With PBE+D3, we obtain for Cs4As3Cl3 in Cm (-2% biaxial strain in the (001) plane) an atomic volume of 42 A^3/atom.

With PET-OMat-S (machine-learned potential), we obtain for NbTi3O8 in Immm ((001) in-plane biaxial strain of -1%) an atomic volume of 11 A^3/atom.

Calculations on BaMnPAs in I4/mmm ((110) in-plane biaxial strain of -1.6%) with PET-OMat-S (machine-learned potential) yield an atomic volume of 22 A^3/atom.

With DFT-PBE, we obtain for HfPdNi in Pnma (at 10 gigapascals) an atomic volume of 15 A^3/atom.

Calculations on Sr2NiWO6 in I4/m with PET-OMat-S (machine-learned potential) yield an atomic volume of 13 A^3/atom. Experiment gives it a volume of 12.22 Å³/atom (diffraction).

Calculations on CrFe2 in Fmmm ((001) in-plane biaxial strain of +1%) with MEAM (force field) yield an atomic volume of 12 A^3/atom.

With MACE-MPA-0 (machine-learned potential), we obtain for Mg5Zn3Se8 in R3m an atomic volume of 20 A^3/atom.

With DFT-PBEsol, we obtain for Hf2Ge in I4/mcm ((100) in-plane biaxial strain of -1.5%) an atomic volume of 18 A^3/atom.

With DFT-PBEsol, we obtain for ScInAlN3 in P3m1 an atomic volume of 11 A^3/atom.

With EAM (force field), we obtain for WMo in Cmmm ((010) in-plane biaxial strain of +4.5%) an atomic volume of 17 A^3/atom.

With DFT (LDA), we obtain for InGa in Aem2 ([001] axis strained uniaxially by -1.2%) an atomic volume of 23 A^3/atom.

Calculations on cubic perovskite rubidium lead triiodide with DFT-PBE yield an atomic volume of 52 A^3/atom.

With DFT-r2SCAN, we obtain for table salt an atomic volume of 22 A^3/atom. Measurements on NaCl (Fm-3m) find a volume of 22.19 Å³/atom (diffraction).

Calculations on MnCo3PbGa3 in R3 ((0001) in-plane biaxial strain of +2%) with DFT-PBEsol yield an atomic volume of 14 A^3/atom.

Calculations on Sc11IrCo3 in Fm-3m with DFT-PBE yield an atomic volume of 19 A^3/atom.

With DFT (LDA), we obtain for SiGe2Sb4 in P21/m an atomic volume of 32 A^3/atom.

With EAM (force field), we obtain for hcp Ag in P63/mmc (started as hcp) an atomic volume of 17 A^3/atom. As measured, it has a volume of 17.81 Å³/atom (diffraction).

Calculations on Y3AlN4 in P-43m with RPBE yield an atomic volume of 17 A^3/atom.

With rev-vdW-DF2, we obtain for MgFe3Se4 in P-4m2 ((110)-layered antiferromagnetic order) an atomic volume of 21 A^3/atom.

Calculations on Cd4Te3Se in P-43m ((111) in-plane biaxial strain of +1%) with bond-order (force field) yield an atomic volume of 33 A^3/atom.

With DFT-PBE, we obtain for HfZr2O6 in I4/mmm an atomic volume of 11 A^3/atom.

With GFN1-xTB (tight binding), we obtain for Si5C4Sn in R3m an atomic volume of 13 A^3/atom.

Calculations on MnFeCo3Pd3 in P4mm (-0.8% biaxial strain in the (001) plane) with DFT-PBE yield an atomic volume of 13 A^3/atom.

Calculations on Cu2InGaO4 in P-3m1 ((0001) in-plane biaxial strain of +1.2%) with MACE-MPA-0 (machine-learned potential) yield an atomic volume of 13 A^3/atom.

Calculations on Co3Ni2Si10 in C2/m with MACE-MPA-0 (machine-learned potential) yield an atomic volume of 13 A^3/atom.

Calculations on Co3Al2GeO8 in Imm2 ([100] axis strained uniaxially by -1.5%) with rigid-ion Morse (force field) yield an atomic volume of 10 A^3/atom.

With DFT-PBE, we obtain for La2PbSnO6 in I4/m an atomic volume of 16 A^3/atom.

With DFT-PBE, we obtain for KBiHf2O6 in Amm2 (started as Cm) an atomic volume of 15 A^3/atom.

Calculations on zinc-blende silicon carbide ([110] axis strained uniaxially by +3%) with DFT-PBE yield an atomic volume of 11 A^3/atom. Experiment gives unstrained SiC (F-43m) a volume of 10.35 Å³/atom (diffraction).

Calculations on Ga2GeSiO7 in Cm with DFT-PBE yield an atomic volume of 11 A^3/atom.

With DFT-PBEsol, we obtain for TiCoNiSi6 in P3m1 an atomic volume of 14 A^3/atom.

Calculations on BaPbZr2O6 in Pmm2 (-1.2% uniaxial strain along [100]) with PET-OMat-S (machine-learned potential) yield an atomic volume of 15 A^3/atom.